First-principles data

formula	symmetry	case	expt.	method	remark	result
Zr2GeSiTe8	Pmmm	-	-	r²SCAN	-	density 5.697 g/cm³; mean distance to the nearest neighbour 2.804 Å; lattice constant a 4.127 Å; lattice constant b 9.588 Å; lattice constant c 9.606 Å; mean distance from the Zr site to its 6 nearest neighbours 2.856 Å
ordered LiCl0.25I0.75	#8	P = 0.5 GPa	-	HSE06@PBE	-	computed smallest direct gap 5.157 eV
Fe2Mn	#12	(010) plane strained biaxially by -2.4%	-	MACE-MPA-0 (machine-learned potential)	-	volume 10 Å³/atom
Pb3Ge	#12	-	-	PBEsol	-	energy of formation 0.1 eV/atom
ordered GaP0.75As0.25	#115	(001) plane strained biaxially by -2.4%	-	LDA	-	volume 20 Å³/atom
TiSi2C3	P3m1	-	-	PBEsol	-	volume 11 Å³/atom
CrYCa3O6	#167	-	-	r²SCAN	-	net moment 0.0 μB/atom
hcp Re	P63/mmc	+1.6% uniaxial strain along [1-100]	-	PBEsol	-	density of states within about 0.2 eV of the Fermi level 0.819 states/eV per atom; energy relative to the unstrained cell 5.575 meV/atom; uniaxial stress, positive in tension 7.495 GPa
ordered InGa0.5Al0.5O3	#146	-	-	PBEsol	-	volume 11 Å³/atom
ordered Zr0.5Ti0.5Si	#11	(100) plane strained biaxially by -4.5%	-	PBEsol	-	volume 15 Å³/atom
B2 TiNi	Pm-3m	-	TiNi (P21/m): volume = 13.64 Å³/atom (diffraction)	r²SCAN	-	volume 13 Å³/atom
ordered Cd1.5Zn1.5P2	#215	-	-	PET-OMat-S (machine-learned potential)	without LO-TO splitting	top optical phonon 344 cm-1
Nb	Im-3m	at 4 GPa	Nb (Im-3m) at ambient pressure: volume = 18.56 Å³/atom (diffraction)	PET-OMAD-S (machine-learned potential)	-	volume 17 Å³/atom
ordered In0.75Ga0.25Se0.75S0.25	#156	-	-	PET-OMAD-S+D3(BJ) (machine-learned potential)	-	elastic constant C44 11.66 GPa; Poisson's ratio (Hill average) 0.287
TiSiC2	R3m	+0.8% uniaxial strain along [11-20]	-	GLLB-SC	doubtful: the k-points may have missed a band edge, or a crossing of bands	computed band gap 2.3 eV
anatase TiO2	I41/amd	-1% uniaxial strain along [110]	unstrained TiO2 (anatase, I41/amd): band gap = 3.2 eV (bulk value)	GW (G0W0@PBEsol)	-	computed band gap 3.7 eV
rhombohedral AlBiO3	R3c	-	density = 8.201 g/cm³ (perovskite, from unit-cell volume), a = 5.375, c = 13.391 Å (powder)	PBEsol	-	density 8.574 g/cm³; mean distance to the nearest neighbour 1.974 Å; lattice constant a 5.363 Å; lattice constant c 13.25 Å; mean distance from the Bi site to its 6 nearest neighbours 2.407 Å
A15 PtTi3	-	-	volume = 15.91 Å³/atom (diffraction)	r²SCAN	-	volume 16 Å³/atom
Al10WNb	#149	-	-	rSCAN	-	volume 16 Å³/atom
Al6P5As	#21	-	-	r²SCAN	-	energy of formation -0.7 eV/atom
Ti2Nb3ZrN6	P3m1	-	-	PBEsol	-	computed band gap 0.0 eV
hcp silver	#194	(10-10) plane strained biaxially by +2.4%	unstrained Ag (P63/mmc): volume = 17.81 Å³/atom (diffraction)	r²SCAN	-	volume 18 Å³/atom
aluminum selenide (Al2Se3)	#164	+0.8% [1-100] uniaxial strain	unstrained Al2Se3 (Cc): volume = 24.63 Å³/atom (diffraction)	PBE+D3(BJ)	-	volume 21 Å³/atom
GeBiSbTe4	#119	-	-	MACE-MPA-0 (machine-learned potential)	-	lowest optical phonon at the zone centre (negative if imaginary) -85.77 cm⁻¹
MoAsF	#160	-	-	PBE+D3(BJ)	doubtful	hole mass (harmonic mean over directions) 1.778 m_e
GaB3Sb4	#38	-	-	PET-OMat-S (machine-learned potential)	-	shear modulus (Hill average) 48.65 GPa; Young's modulus (Hill average) 120.0 GPa; Poisson's ratio (Hill average) 0.233; Vickers hardness (empirical estimate) 7.347 GPa; longitudinal speed of sound in a polycrystal 4.913 km/s; transverse speed of sound in a polycrystal 2.898 km/s
TaSSe	#5	-	-	MACE-MPA-0 (machine-learned potential)	doubtful: it includes the strain energy of another functional's geometry	energy of formation -0.9 eV/atom
theta-alumina	-	(001) plane strained biaxially by +3%	-	PET-OMAD-S+D3(BJ) (machine-learned potential)	-	lowest optical phonon at the zone centre (negative if imaginary) 181.9 cm⁻¹
Cd3SeTe2	#44	(010) plane strained biaxially by +0.75%	-	r²SCAN	-	hole mass (harmonic mean over directions) 0.218 m_e; energy relative to the unstrained cell 0.637 meV/atom; mean in-plane stress, positive in tension 0.519 GPa
W3PtS2Se6	P3m1	-	-	PBE+D3(BJ)	-	elastic constant C33 61.58 GPa; elastic constant C44 20.02 GPa; Poisson's ratio (Hill average) 0.214
ordered SbTa0.5Nb0.5S4	-	free-standing 2D crystal	-	PBE	-	lattice constant a 7.259 Å; lattice constant b 13.12 Å; mean distance to the nearest neighbour 2.500 Å; height between the outermost atoms 2.898 Å; shortest distance from Ta to its first shell of neighbours 2.445 Å; longest distance from Ta to its first shell of neighbours 2.501 Å
gallium phosphate (GaPO4)	#82	+1.2% [110] uniaxial strain	unstrained GaPO4 (P3121): volume = 12.74 Å³/atom (293 K, diffraction)	PBEsol	-	volume 15 Å³/atom